Calculated properties

1. ordered InP₀.₅Sb₀.₅ in P4̄m2: PBE+D3 single-crystal elastic constant C44 30.29 GPa, Poisson's ratio from the Hill-averaged bulk and shear moduli 0.291, Vickers hardness predicted by an empirical model 3.577 GPa, longitudinal wave speed cL in a polycrystal 3.952 km/s, S-wave velocity of the polycrystalline material 2.145 km/s, Debye temperature ΘD from the average sound velocity 227.2 K
2. Heusler LiAg₂Sn: r²SCAN cell volume per atom 18.2 A^3/atom [measured: volume = 17.90 Å³/atom (293 K, diffraction)]
3. AlB2-type NbB₂ in P6/mmm, pressurized to 2 GPa: PBEsol cell length a 3.089 angstrom, c-axis lattice parameter 3.281 angstrom, calculated density 7.017 g/cc, avg. NN distance rNN 1.996 angstrom, distance from niobium to the closest atom in its first coordination shell 2.423 angstrom, first-shell Nb bond distance (max.) 2.423 angstrom [measured: NbB2 (hexagonal, P6/mmm) at ambient pressure: density = 6.97 g/cm³; NbB2 (ε, hexagonal, P6/mmm) at ambient pressure: a = 3.089, c = 3.303 Å]
4. ordered In₀.₅Ga₀.₅N in P4̄m2: HSE06 theoretical VBM–CBM gap 1.44 eV [measured: In0.5Ga0.5N (alloy, wurtzite, P63mc): band gap = 1.75 eV (film, 295 K, optical absorption)]
5. Cu, +0.75% biaxial strain parallel to (001): PBE density of electronic states g(E) within roughly 0.2 eV on either side of the Fermi level 0.304 states/eV per atom, mean carrier speed at the Fermi energy 10.90 10⁵ m/s, isotropically averaged Drude plasma energy 8.945 eV, intraband plasma energy for polarisation parallel to the basal plane 8.950 eV, Drude plasma frequency for light polarized along c 8.934 eV, ρ0λ averaged over transport directions 6.789 10⁻¹⁶ Ω m² [measured: unstrained Cu (Fm-3m): plasma energy = 8.8 eV (Drude fit to optical data), plasma energy = 9.3 eV (bulk)]
6. cubic ReO3 in Pm-3m, at 10 GPa: PBE (remark: doubtful) density of electronic states g(E) within roughly 0.2 eV on either side of the Fermi level 0.208 states/eV per atom
7. ordered Sn₀.₅Ge₀.₅S₀.₅Se₀.₅ in R3m: HSE06 theoretical VBM–CBM gap 0.36 eV
8. ordered Na₀.₂₅Li₁.₇₅Se in P4̄3m: PET-OMat-S (machine-learned potential) mean κ_lat (T = 300 K) 3.307 W m⁻¹ K⁻¹, direction-averaged lattice contribution to the thermal conductivity at 300 K with every element isotopically pure 3.366 W m⁻¹ K⁻¹